With GGA-PBEsol, we obtain for ordered HfSi2.5Ge1.5C2 (space group R3m, rhombohedral) (1 GPa) an electronic density of states near the Fermi level (within about 0.4 eV) of 0.317 states/eV per atom.
With PBEsol+DMFT, we obtain for Ni2AgSn4 (space group R-3m) a largest long-lived d-shell local moment in the paramagnetic state of 0.042 μ_B, a maximum short-time (τ = 0) d-shell moment of 0.950 μ_B and an effective mass enhancement of 1.109.
Calculations on SnReSSe3 (space group Pm, monoclinic) with rVV10 yield a calculated band-gap energy of 0.00 eV.
With HSE06, we obtain for Sr2AuP (space group R3m, rhombohedral) (in the Ba2AuP lattice) a calculated smallest direct gap of 1.525 eV, a reciprocal of the direction-averaged inverse hole effective mass of 1.534 m₀, an isotropic shear modulus μ (Hill approximation) of 6.33 GPa, a Young's modulus E in the Hill approximation of 16.52 GPa, a C11 of 39.33 GPa and a C12 of 10.58 GPa.
With GGA-PBEsol, we obtain for K2CO3 (space group P2_1/m, monoclinic) a formation energy from the elements of -1.78 eV atom⁻¹. Experiment gives K2CO3 (P21/c) a formation enthalpy of -1150.2 kJ/mol (powder, 298.15 K, solution calorimetry).
Calculations on C7H5Bi (space group Pc, monoclinic) with r²SCAN+D3(BJ) yield a formation energy from the elements of 0.35 eV atom⁻¹.
With GGA-PBEsol, we obtain for MgPd4O8 (space group R-3m, rhombohedral) a formation energy from the elements of -0.70 eV atom⁻¹.
With GGA-PBEsol, we obtain for ordered LiBa0.5Sr0.25Ca0.25P (space group C2/m, monoclinic) (ε_[100] = +1.5%, uniaxial) a reciprocal of the direction-averaged inverse hole effective mass of 0.223 m₀, a ΔE vs. the undeformed cell of 0.818 meV per atom and a uniaxial tensile stress (negative in compression) of 0.826 GPa.
With HSE06, we obtain for MnCoAl2 (space group P4/mmm, tetragonal) (in the MnCoZn2 lattice) an electronic density of states near the Fermi level (within about 0.2 eV) of 0.337 states/eV per atom, an electron spin polarization in an energy window around E_F of -37.95 % and a maximum local spin moment of 3.868 μ_B.
Calculations on VCrC (space group P-31m, trigonal) with GGA-PBEsol yield a C33 of 468.8 GPa, a C44 of 167.2 GPa, a Poisson's ratio (Voigt–Reuss–Hill average) of 0.280, an isotropic aggregate V_P of 8.763 km/s, a S-wave velocity of the polycrystalline material of 4.845 km/s and a Θ_D (elastic) of 744.6 K.
With r²SCAN, we obtain for Zr3AlSe (space group Cmcm, orthorhombic) (in the Zr3AlS lattice) an electronic density of states near the Fermi level (within about 0.2 eV) of 0.712 states/eV per atom.
With GGA-PBEsol, we obtain for Fe6GaAl5 (space group Cmmm, orthorhombic) (AFM, alternating (001) planes) a volume per atom of 11.5 A^3/atom.
Calculations on Ga2Te5 (space group I4/m) (+3% uniaxial strain along [100], other dimensions held) with r²SCAN yield a calculated band-gap energy of 1.29 eV. Experiment gives Ga2Te5 (I4/m) a smallest direct gap of 1.36 eV (film, optical absorption corrected for scattering).
Calculations on CsCuSe (space group P6_3/mmc, hexagonal) with HSE12 yield a calculated smallest direct gap of 1.721 eV and a median ħω of optical transitions of 6.288 eV.
With MACE-MPA-0 (machine-learned potential), we obtain for CuPtAl12 (space group R-3, rhombohedral) a C44 of 26.31 GPa, a Poisson's ratio (Voigt–Reuss–Hill average) of 0.401, an isotropic aggregate V_P of 5.266 km/s, a S-wave velocity of the polycrystalline material of 2.143 km/s and a Θ_D (elastic) of 288.1 K.
With vdW-DF2, we obtain for Rb3RhO4 (space group I4/mmm, tetragonal) a magnetization M of 0.25 Bohr magnetons per atom.
Calculations on HfVS3Se (space group Pm) with BEEF-vdW yield an electronic density of states near the Fermi level (within about 0.2 eV) of 0.458 states/eV per atom, an electron spin polarization in an energy window around E_F of 86.86 % and a maximum local spin moment of 1.155 μ_B.
Calculations on Zr2Ir2SnAl (space group P-6m2, hexagonal) with rMGGAC yield a calculated band-gap energy of 0.00 eV.
Calculations on FeIr8 (space group I4/mmm, tetragonal) (+3% equibiaxial strain in (001), other strain components zero) with PBEsol+DMFT yield a calculated band-gap energy of 0.00 eV.
With SevenNet-l3i5+D3(BJ) (machine-learned potential), we obtain for ordered InSe0.5S0.5 (space group P-6m2, hexagonal) a volume per atom of 28.1 A^3/atom.
With GGA-PBEsol, we obtain for La2TaN3O (space group Immm) a formation energy from the elements of -1.86 eV atom⁻¹.
With GGA-PBEsol, we obtain for RuPtAgAl (space group F-43m, cubic) an electronic density of states near the Fermi level (within about 0.2 eV) of 1.136 states/eV per atom, a mean carrier speed at the Fermi energy of 2.433 10⁵ m/s, an electron spin polarization in an energy window around E_F of -18.14 % and a maximum local spin moment of 0.481 μ_B.
Calculations on MoFe2Ge (space group Ama2, orthorhombic) with PET-OMat-S (machine-learned potential) yield an isotropic shear modulus μ (Hill approximation) of 64.42 GPa, a Young's modulus E in the Hill approximation of 169.2 GPa, a Poisson's ratio (Voigt–Reuss–Hill average) of 0.314, an isotropic aggregate V_P of 5.179 km/s, a S-wave velocity of the polycrystalline material of 2.699 km/s and a Θ_D (elastic) of 380.9 K.
Calculations on Ta4Pd4AgAu3 (space group C2) with PET-OMat-S (machine-learned potential) yield a formation energy from the elements of -0.26 eV atom⁻¹.
Calculations on CuSn2Sb3 (space group Cc, monoclinic) with GGA-PBEsol yield an electronic density of states near the Fermi level (within about 0.4 eV) of 0.174 states/eV per atom.
Calculations on ordered GaSe0.75S0.25 (space group Cm, monoclinic) (Cm-type order, 44% pairs of dissimilar atoms) with r²SCAN+D3(BJ)-ATM yield a formation energy from the elements of -0.72 eV atom⁻¹.
Calculations on hexaiodobenzene (C6I6) (-0.75% equibiaxial strain in (001)) with HSE06+D3 yield a longest I–neighbour distance in the first coordination sphere of 2.092 Å.
With SevenNet-0 (machine-learned potential), we obtain for La2AsN (space group P4/mmm, tetragonal) (ε_[110] = -1.2%, uniaxial) a ΔE vs. the undeformed cell of 1.589 meV per atom and a uniaxial tensile stress (negative in compression) of -1.767 GPa.
Calculations on ordered W0.5Mo0.5S0.5SeTe0.5 (space group P3m1, trigonal) (-2% equibiaxial strain in (0001)) with rev-vdW-DF2 yield a ΔE vs. the undeformed cell of 12.17 meV per atom and an average in-plane normal stress (+ tensile, − compressive) of -4.702 GPa.
With MACE-MPA-0 (machine-learned potential), we obtain for La2Au2AlInGa4 (space group Pmm2) a formation energy from the elements of -0.64 eV atom⁻¹.
Calculations on TlHgF3 (space group Pm-3m, cubic) with GGA-PBEsol (remark: doubtful: two programs disagree under PBEsol) yield a lowest zone-center optical phonon frequency (negative if imaginary) of -82.29 cm⁻¹.
Calculations on CePtPO (space group P4/nmm) (at 4 GPa) with r²SCAN yield a cell parameter a of 3.966 Å, a c of 8.043 Å, a calculated density of 10.03 g/cm^3, a mean NN distance of 2.375 Å, a smallest first-neighbour distance of phosphorus of 2.423 Å and a longest P–neighbour distance in the first coordination sphere of 2.423 Å.